First-principles data

Compound & Space group & Case & Method & Remark & Volume [Å³/atom] & experiment \\
\hline
trigonal La2 O2 Se1 & P$\bar{3}$m1 & - & PBEsol & - & 20.1 & volume 20.44 Å³/atom (diffraction) \\
dhcp Co & - & - & EAM (force field) & - & 11.2 & Co (Fm-3m): volume 11.13 Å³/atom (diffraction) \\
K2CaC2O6 & R-3m & +1.5% biaxial strain in the (0001) plane & r2SCAN & - & 13.9 & unstrained K2CaC2O6 (R-3m): volume 13.76 Å³/atom (diffraction) \\
tetragonal ordered W$_{0.5}$Mo$_{0.5}$O$_{3}$ & I4/mmm & at 7.5 GPa & MACE-MPA-0 (machine-learned potential) & - & 13.8 & - \\
VTiGe2Si2 & F222 & - & rev-vdW-DF2 & - & 14.4 & - \\
tetragonal B2 Co1 Fe1 & I$\bar{4}$m2 & - & PBEsol & - & 7.7 & - \\
KSbS2 & R-3m & - & PBE & - & 26.6 & - \\
LiNbO3-type ZnGeO$_{3}$ & - & -1% biaxial strain in the (0001) plane & PBE+D3 & - & 9.8 & - \\
zinc-blende ZnS & F-43m & - & LAK & - & 20.4 & volume 20.51 Å³/atom (diffraction) \\
trigonal Rh1 Ru2 & P$\bar{3}$m1 & - & SevenNet-l3i5 (machine-learned potential) & - & 14.1 & - \\
monoclinic Mo3 N4 Nb1 & P2/m & - & PET-OMat-S (machine-learned potential) & - & 10.3 & - \\
tetragonal Cu1 Mg1 & P4mm & - & PET-OMAD-S (machine-learned potential) & - & 15.5 & - \\
tetragonal Au1 Te2 Tl1 & I$\bar{4}$m2 & -2.25% biaxial strain in the (001) plane & MACE-MPA-0 (machine-learned potential) & - & 30.3 & - \\
cubic perovskite CaHfO3 & Pm-3m & - & r2SCAN & doubtful & 13.5 & - \\
rhombohedral Bi1 Li1 O3 & R$\bar{3}$c & at 5 GPa & revTPSS & - & 11.7 & - \\
BiSbSe3 & R3m & - & MACE-MPA-0 (machine-learned potential) & doubtful: it relaxed to a cell whose proportions differ from the given one's by over 8% & 26.8 & - \\